Simulation summary

crystal; space group; system; experiment; functional; remark; result
SnBePSb; Cc; -; -; PBE0; -; computed E_g^dir 1.534 eV
Ga2S2Te; R-3m; -1% biaxial strain in the (0001) plane; -; LDA; -; "density of states within about 0.2 eV of the Fermi energy 0.238 states/eV per atom; strain energy per atom 2.119 meV per atom; average in-plane stress (tensile positive) -1.611 GPa"
Ag2S3; Immm; -; -; rev-vdW-DF2; doubtful: it includes the strain energy of another functional's geometry; formation energy per atom 0.17 eV atom⁻¹
Ti2HfS6; C2/m; -; -; r²SCAN; -; mean radius of the first coordination shell around the sulfur site 2.433 angstrom
TiSnBa2O6; Fm-3m; uniaxial [110] strain of -4.5%; -; GW (G₀W₀@PBE); -; computed E_g^dir 4.790 eV
ordered Y2Hf1.5Zr1.5O9; Cm; -; -; r²SCAN; -; mean Zr-site bond distance (CN = 6) 2.079 angstrom
PbAg2SiO4; I-4; -; -; rMGGAC; -; computed E_g^dir 1.971 eV
MnCa2SbO6; C2/m; shear strain of +1.2% between the [001] and [010] directions; -; AK13; not the ground state; magnetic moment per atom 0.40 Bohr magnetons per atom
Mg7NiO8; P4/mmm; -; -; rigid-ion Morse (force field); -; V/N 9.5 Å^3/atom
C6H14O5; C2; -; a = 10.675, b = 7.35, c = 5.197 Å (on the paper's own axes); r2SCAN+D3(BJ); -; "lattice parameter b 7.243 angstrom; density ρ 1.467 g/cm^3; mean nearest-neighbor separation 1.047 angstrom; lattice angle β of the conventional cell 102.4 degrees; minimum first-shell coordination distance d_min of H 0.986 angstrom; first-shell H bond distance (max.) 1.100 angstrom"
Bi3Ba4LiO12; Im-3m; uniaxial [111] strain of -2%; -; PBEsol; -; computed E_g^dir 0.451 eV
VScSb; I4/mmm; -; -; r²SCAN; -; V/N 19.5 Å^3/atom
ordered CdAl1.5Ga0.5Te4; C2; -; -; r²SCAN; -; m_h* (harmonic average over directions) 0.356 m_0
MgIn2SnO6; P-6m2; -; -; HSE06; -; "density ρ 6.184 g/cm^3; mean nearest-neighbor separation 2.024 angstrom; length of lattice vector a 3.524 angstrom; lattice parameter c 11.70 angstrom; mean In-site bond distance (CN = 3) 2.111 angstrom"
ilmenite-type TiMgO3; -; uniaxial [0001] strain of -3%; "unstrained TiMgO3 (R-3): density 3.91 g/cm³ (298 K); unstrained TiMgO3 (ilmenite-type rhombohedral, R-3): a = 5.055, c = 13.894 Å (powder XRD)"; HSE06; -; "length of lattice vector a 5.071 angstrom; lattice parameter c 13.45 angstrom; density ρ 3.997 g/cm^3; mean nearest-neighbor separation 1.896 angstrom; minimum first-shell coordination distance d_min of Ti 1.862 angstrom; first-shell Ti bond distance (max.) 2.073 angstrom"
NiWO4; P2/c; +3% uniaxial strain along [010]; -; HSE06; -; magnetic moment per atom 0.33 Bohr magnetons per atom
Ru3Ge; P63/mmc; -; -; MS-PBEl; doubtful: it includes the strain energy of another functional's geometry; formation energy per atom 0.10 eV atom⁻¹
ordered Hf0.5Ti0.5Br3; P-31m; under biaxial strain of +1.5% in the (11-20) plane; -; rev-vdW-DF2; doubtful; strain energy per atom 1.928 meV per atom
Bi2FeCaO6; R3; -; -; LDA; -; magnetic moment per atom 0.20 Bohr magnetons per atom
PtCuNb16; Cmmm; under biaxial strain of +0.8% in the (010) plane; -; HISS+SOC; -; density of states within about 0.4 eV of the Fermi energy 0.784 states/eV per atom
Li2MgZnN2; R3m; -; -; HSE06; -; "computed E_g^dir 2.639 eV; m_h* (harmonic average over directions) 0.500 m_0"
Ge3Sn4; P-3m1; -; -; r²SCAN; -; density of states within about 0.2 eV of the Fermi energy 0.480 states/eV per atom
HgK2SiTe4; I-42m; -; -; PBEsol; -; electron band mass 0.29 m_0
Al2Ga2BAs5; P1; P1 atomic arrangement with 53% mixed pairs; -; GFN1-xTB (tight binding); doubtful: it includes the strain energy of another functional's geometry; configurational energy relative to the ordered Cm structure containing 58% unlike pairs 2.289 meV per atom
In7P4As3; R3m; R3m atomic arrangement with 14% mixed pairs; -; MS0; -; V/N 27.1 Å^3/atom
InAl3P2SbAs; Cm; -; -; r2SCAN+D3(BJ); -; m_h* (harmonic average over directions) 0.257 m_0
ordered ZnSe0.5Te0.5; R3m; -; -; PBEsol; -; "polycrystalline shear modulus in the Voigt-Reuss-Hill approximation 25.80 GPa; Hill-averaged Young's modulus 67.17 GPa; elastic tensor component C11 96.34 GPa; elastic tensor component C12 38.58 GPa; elastic tensor component C13 33.36 GPa"
CoRhRu; Pmm2; -; -; PET-OMat-S (machine-learned potential); -; V/N 13.0 Å^3/atom
Al3PtNb2; P6_3/mmc; -; -; SevenNet-l3i5 (machine-learned potential); -; lowest Γ-point phonon frequency excluding acoustic modes (imaginary reported as negative) 71.19 1/cm
ordered Mg0.6Hg0.4Se; I-4m2; under biaxial strain of +0.75% in the (001) plane; -; HSE06; -; "computed E_g^dir 1.446 eV; strain energy per atom 0.332 meV per atom; average in-plane stress (tensile positive) 0.335 GPa"
Zn2Fe2LaC; P4/mmm; same cell size and shape as LaRu2Zn2C; -; r²SCAN; -; "mean nearest-neighbor separation 2.345 angstrom; mean Fe-site bond distance (CN = 2) 2.055 angstrom"
AuPd6Fe2; Fmmm; spins antiparallel between neighbouring (110) planes; -; PBEsol; -; magnetic moment per atom 0.00 Bohr magnetons per atom